{"formula": "LaAuGe", "sg": "P63mc, hexagonal", "case": "(0001)-plane biaxial strain: +1.5%", "xc": "GGA-PBEsol", "remark": "doubtful", "mean density of states in a window of roughly ±0.2 eV centred on EF [states/eV per atom]": 0.109}
{"formula": "theta-TaN", "sg": "P-6m2", "case": "+1.5% uniaxial strain along [1-100]", "xc": "AM05+SOC", "mean density of states in a window of roughly ±0.2 eV centred on EF [states/eV per atom]": 0.026}
{"formula": "BaSi4", "sg": "I4/mmm, tetragonal", "xc": "LDA", "remark": "doubtful", "mean density of states in a window of roughly ±0.2 eV centred on EF [states/eV per atom]": 0.381}
{"formula": "delta-Ni2Al3", "xc": "r²SCAN", "mean density of states in a window of roughly ±0.2 eV centred on EF [states/eV per atom]": 0.236, "unscreened plasma energy averaged over polarisation directions [eV]": 5.376, "in-plane Drude plasma frequency [eV]": 5.774, "c-axis unscreened plasma energy [eV]": 4.475, "orientationally averaged ρλ figure of merit [10⁻¹⁶ Ω m²]": 14.30, "(ρλ)_ab [10⁻¹⁶ Ω m²]": 12.35}
{"formula": "face-centered tetragonal indium", "case": "under biaxial strain of +1.5% in the (001) plane, other dimensions fixed", "xc": "AM05", "mean density of states in a window of roughly ±0.2 eV centred on EF [states/eV per atom]": 0.457, "avg. Fermi velocity vF [10⁵ m/s]": 14.97, "unscreened plasma energy averaged over polarisation directions [eV]": 10.39, "in-plane Drude plasma frequency [eV]": 10.48, "c-axis unscreened plasma energy [eV]": 10.19, "orientationally averaged ρλ figure of merit [10⁻¹⁶ Ω m²]": 7.341, "experiment": "unstrained In (I4/mmm): plasma energy = 10.9 eV (unrestricted Drude plus two-Lorentz fit)"}
{"formula": "NbSiAs", "sg": "P4/nmm, tetragonal", "case": "at a pressure of 6 GPa", "xc": "r²SCAN", "mean density of states in a window of roughly ±0.2 eV centred on EF [states/eV per atom]": 0.170, "unscreened plasma energy averaged over polarisation directions [eV]": 2.234, "in-plane Drude plasma frequency [eV]": 2.302, "c-axis unscreened plasma energy [eV]": 2.093, "orientationally averaged ρλ figure of merit [10⁻¹⁶ Ω m²]": 47.24, "(ρλ)_ab [10⁻¹⁶ Ω m²]": 43.80}
{"formula": "Mg3InC", "sg": "Pm-3m", "xc": "GGA-PBE", "mean density of states in a window of roughly ±0.2 eV centred on EF [states/eV per atom]": 0.320}
{"formula": "half-Heusler NbCoSb", "sg": "F-43m", "xc": "GGA-PBEsol", "mean density of states in a window of roughly ±0.2 eV centred on EF [states/eV per atom]": 1.533, "avg. Fermi velocity vF [10⁵ m/s]": 2.082, "modulus of rigidity (Hill average) [GPa]": 66.33, "polycrystalline Young's modulus (Hill) [GPa]": 176.6, "stiffness matrix element C11 [GPa]": 293.3, "stiffness matrix element C12 [GPa]": 115.2}
{"formula": "TaMo2", "sg": "P-3m1", "xc": "GGA-PBE", "mean density of states in a window of roughly ±0.2 eV centred on EF [states/eV per atom]": 0.517, "avg. Fermi velocity vF [10⁵ m/s]": 7.089}
{"formula": "TiAl3-type NbGa3", "case": "(001)-plane biaxial strain: -1.5%", "xc": "GGA-PBEsol", "mean density of states in a window of roughly ±0.2 eV centred on EF [states/eV per atom]": 0.163, "avg. Fermi velocity vF [10⁵ m/s]": 3.747, "unscreened plasma energy averaged over polarisation directions [eV]": 2.405, "in-plane Drude plasma frequency [eV]": 2.283, "c-axis unscreened plasma energy [eV]": 2.633, "orientationally averaged ρλ figure of merit [10⁻¹⁶ Ω m²]": 43.40}
{"formula": "TiW7", "sg": "Im-3m, cubic", "xc": "GGA-PBEsol", "remark": "doubtful", "mean density of states in a window of roughly ±0.2 eV centred on EF [states/eV per atom]": 0.399}
{"formula": "AuCuIn", "sg": "F-43m", "case": "on the lattice of AuAgIn", "xc": "LDA", "mean density of states in a window of roughly ±0.2 eV centred on EF [states/eV per atom]": 0.416, "avg. Fermi velocity vF [10⁵ m/s]": 10.41}
{"formula": "KCu2Se2", "sg": "I4/mmm, tetragonal", "xc": "GGA-PBEsol", "mean density of states in a window of roughly ±0.2 eV centred on EF [states/eV per atom]": 0.514, "modulus of rigidity (Hill average) [GPa]": 15.85, "polycrystalline Young's modulus (Hill) [GPa]": 41.78, "stiffness matrix element C11 [GPa]": 72.23, "stiffness matrix element C12 [GPa]": 18.02, "stiffness matrix element C13 [GPa]": 31.78}
{"formula": "hafnium silicon selenide", "sg": "P4/nmm, tetragonal", "case": "lattice fixed to that of HfSiS", "xc": "GGA-PBEsol", "mean density of states in a window of roughly ±0.2 eV centred on EF [states/eV per atom]": 0.146}
{"formula": "stumpflite (PtSb)", "xc": "GGA-PBE", "mean density of states in a window of roughly ±0.2 eV centred on EF [states/eV per atom]": 0.442, "avg. Fermi velocity vF [10⁵ m/s]": 8.045}
{"formula": "B2 CoAl", "sg": "Pm-3m", "case": "+2.25% uniaxial strain along [110]", "xc": "GGA-PBE", "mean density of states in a window of roughly ±0.2 eV centred on EF [states/eV per atom]": 0.420, "unscreened plasma energy averaged over polarisation directions [eV]": 3.950, "orientationally averaged ρλ figure of merit [10⁻¹⁶ Ω m²]": 17.45, "energy difference ΔE with respect to the unstrained lattice [meV atom⁻¹]": 5.596, "uniaxial stress (tension positive) [GPa]": 6.717}
{"formula": "B2 ScRu", "sg": "Pm-3m, cubic", "xc": "r²SCAN", "mean density of states in a window of roughly ±0.2 eV centred on EF [states/eV per atom]": 0.803, "avg. Fermi velocity vF [10⁵ m/s]": 5.841}
{"formula": "CuPd", "sg": "Pm-3m, cubic", "case": "lattice fixed to that of BePd", "xc": "r²SCAN", "remark": "doubtful", "mean density of states in a window of roughly ±0.2 eV centred on EF [states/eV per atom]": 0.552}
{"formula": "Zr2RuN", "sg": "P63/mmc, hexagonal", "case": "lattice fixed to that of Zr2RuC", "xc": "LDA", "mean density of states in a window of roughly ±0.2 eV centred on EF [states/eV per atom]": 0.422}
{"formula": "HfWRuC", "sg": "P-6m2, hexagonal", "case": "lattice fixed to that of HfWAlC", "xc": "GGA-PBE", "mean density of states in a window of roughly ±0.2 eV centred on EF [states/eV per atom]": 0.522}
{"formula": "Ti2Ga", "sg": "P63/mmc, hexagonal", "case": "(0001)-plane biaxial strain: -3%", "xc": "PBE+SOC", "mean density of states in a window of roughly ±0.2 eV centred on EF [states/eV per atom]": 0.998}
{"formula": "NbRu2Al", "sg": "Fm-3m", "case": "at 9 GPa", "xc": "GGA-PBEsol", "mean density of states in a window of roughly ±0.2 eV centred on EF [states/eV per atom]": 0.089, "modulus of rigidity (Hill average) [GPa]": 138.2, "polycrystalline Young's modulus (Hill) [GPa]": 357.8, "stiffness matrix element C11 [GPa]": 484.4, "stiffness matrix element C12 [GPa]": 192.0, "stiffness matrix element C44 [GPa]": 133.2}
{"formula": "Ti3NbN4", "sg": "Pm-3m", "xc": "LDA", "mean density of states in a window of roughly ±0.2 eV centred on EF [states/eV per atom]": 0.422}
{"formula": "magnesium germanium phosphide", "sg": "R-3m, rhombohedral", "xc": "r²SCAN", "mean density of states in a window of roughly ±0.2 eV centred on EF [states/eV per atom]": 0.432, "avg. Fermi velocity vF [10⁵ m/s]": 5.680}
{"formula": "ZrIr3", "sg": "Pm-3m", "case": "on the lattice of TaIr3", "xc": "LDA+SOC", "mean density of states in a window of roughly ±0.2 eV centred on EF [states/eV per atom]": 0.652, "avg. Fermi velocity vF [10⁵ m/s]": 5.281}
{"formula": "Hg2S", "sg": "Pn-3m", "xc": "WC", "remark": "doubtful", "mean density of states in a window of roughly ±0.2 eV centred on EF [states/eV per atom]": 0.772}
{"formula": "TiTaCu2", "sg": "P4/mmm, tetragonal", "xc": "GGA-PBEsol", "mean density of states in a window of roughly ±0.2 eV centred on EF [states/eV per atom]": 1.049, "avg. Fermi velocity vF [10⁵ m/s]": 2.092, "spin polarization ratio near the Fermi energy [%]": -4.47, "modulus of rigidity (Hill average) [GPa]": 37.16, "polycrystalline Young's modulus (Hill) [GPa]": 104.1, "stiffness matrix element C11 [GPa]": 198.4}
{"formula": "fcc Ir", "sg": "Fm-3m", "case": "-1.5% biaxial strain in the (001) plane", "xc": "optB88-vdW", "mean density of states in a window of roughly ±0.2 eV centred on EF [states/eV per atom]": 0.946, "avg. Fermi velocity vF [10⁵ m/s]": 7.823, "unscreened plasma energy averaged over polarisation directions [eV]": 10.63, "in-plane Drude plasma frequency [eV]": 10.55, "c-axis unscreened plasma energy [eV]": 10.79, "orientationally averaged ρλ figure of merit [10⁻¹⁶ Ω m²]": 3.666, "experiment": "Ir (Fm-3m): product of resistivity and mean free path = 3.8 10⁻¹⁶ Ω m² (film, 295 K, by Fuchs' model, Fuchs-Sondheimer fit of resistivity against thickness)"}
{"formula": "WMoN", "sg": "I-4m2", "case": "on the lattice of TiMoN", "xc": "vdW-DF-cx", "mean density of states in a window of roughly ±0.2 eV centred on EF [states/eV per atom]": 0.640}
{"formula": "VWCN", "sg": "R3m, rhombohedral", "xc": "LDA", "mean density of states in a window of roughly ±0.2 eV centred on EF [states/eV per atom]": 0.440, "avg. Fermi velocity vF [10⁵ m/s]": 4.532}
{"formula": "HfTaNb2C4", "sg": "P4/mmm, tetragonal", "xc": "GGA-PBE", "mean density of states in a window of roughly ±0.2 eV centred on EF [states/eV per atom]": 0.309}
{"formula": "RhRu3", "sg": "P-6m2, hexagonal", "xc": "GGA-PBEsol", "mean density of states in a window of roughly ±0.2 eV centred on EF [states/eV per atom]": 0.837, "avg. Fermi velocity vF [10⁵ m/s]": 5.523, "modulus of rigidity (Hill average) [GPa]": 187.5, "polycrystalline Young's modulus (Hill) [GPa]": 473.7, "stiffness matrix element C11 [GPa]": 599.8, "stiffness matrix element C12 [GPa]": 206.2}